First-principles data

HSE06 hybrid DFT predicts that Y2TiVO6(001) (space group #14) (top layer half a layer of Y2O2, then 2 O, TiV, 2 O, Y2O2 and 2 O, from the bulk band edges) has an ionization energy of 2.30 eV.
HSE06 hybrid DFT gives Ca2TeO5(100) (space group #15) (top layer Ca, then 2 O, from the bulk band edges) an ionization energy of 5.17 eV.
r2SCAN+rVV10 with HSE06 band edges predicts that N on Se's site in rhombohedral Bi2Se3 (space group R-3m) (site 6c at 0 0 0.21, in the growth that favours it most) (remark: further charges may be stable) has a formation energy (charge +3, Fermi level at VBM) of 3.29 eV, a formation energy (charge +2, Fermi level at VBM) of 3.97 eV, a formation energy (charge +1, Fermi level at VBM) of 4.07 eV and a formation energy (charge -1, Fermi level at VBM) of 3.44 eV.
r2SCAN+rVV10 gives Sn2S3(100) (space group #11) (top layer S, then Sn (out of SnS) and SnS, from the bulk band edges) an ionization energy of 5.25 eV. In experiments on Sn2S3 (Pnma), the ionisation energy is 4.66 eV (single crystal, XPS valence band edge and secondary electron cutoff).